Crystal	Symmetry	Case	experiment	Functional	Remark	Result
Ir2PtCuAl4	Pm	-1% uniaxial strain along [100]	-	PBE	-	density of states within about 0.2 eV of the Fermi level 0.460 states/eV per atom; energy relative to the unstrained cell 0.781 meV/atom; uniaxial stress, positive in tension -1.723 GPa
rock salt RbF	-	-	highest zone-centre phonon = 156 cm⁻¹ (far-infrared reflection)	PBE	without LO-TO splitting	top optical phonon 132 cm⁻¹
barium strontium titanium oxide BaSr2Ti3O9	P4/mmm	(001) plane strained biaxially by -0.8%	-	GLLB-SC	-	theoretical smallest direct gap 4.064 eV
ferroelectric orthorhombic ZrO2	-	+1.2% uniaxial deformation along [100]	-	r2SCAN	-	energy relative to the unstrained cell 1.373 meV/atom; uniaxial stress, positive in tension 3.436 GPa
ordered ReS1.5Se0.5	P3m1	-	-	PBE+D3(BJ)	-	elastic constant C33 74.36 GPa; elastic constant C44 23.33 GPa; Poisson's ratio (Hill average) 0.249
ordered Sn0.25Si0.75	P3m1	+1.6% uniaxial deformation along [11-20]	-	LDA	-	lattice constant a 3.993 Å; lattice constant c 6.616 Å; density 3.649 g/cm³; mean distance to the nearest neighbour 2.406 Å; shortest distance from Si to its first shell of neighbours 2.350 Å; longest distance from Si to its first shell of neighbours 2.581 Å
SnTiSi2O8	I-4m2	-	-	PBEsol	-	volume 10 Å³ per atom
hafnium oxide HfO2	P-3m1	-	-	rev-vdW-DF2	-	elastic constant C33 45.49 GPa; elastic constant C44 11.75 GPa
In2AlPAs2	Imm2	[010]–[001] shear strain: +3%	-	optB86b-vdW	-	mean electron mass 0.05 electron masses
CrFe2	Fmmm	-0.5% biaxial strain in the (001) plane	-	SevenNet-l3i5 (machine-learned potential)	-	energy relative to the unstrained cell 0.688 meV/atom; mean in-plane stress, positive in tension -2.063 GPa
GaBNAs	R3m	-	-	PBEsol	-	lowest optical phonon at the zone centre (negative if imaginary) 124.6 cm⁻¹
InGa2P2As	P3m1	-	-	revPBE+D3(BJ)	-	mean electron mass 0.07 electron masses
calcium magnesium molybdenum oxide Ca2MgMoO6	I4/m	-	-	PBE	-	volume 12 Å³ per atom
Y3Si6N11	P4bm	-1% uniaxial strain along [001]	-	MACE-MPA-0+D3(BJ) (machine-learned potential)	-	volume 12 Å³ per atom
Co3Pd intermetallic	P-3m1	-	-	PET-OMat-S (machine-learned potential)	-	bulk modulus 177 GPa
manganese ruthenium niobium oxide Mn2RuNbO6	R3	-	-	MACE-MPA-0 (machine-learned potential)	not the ground state; without LO-TO splitting	top optical phonon 654 cm⁻¹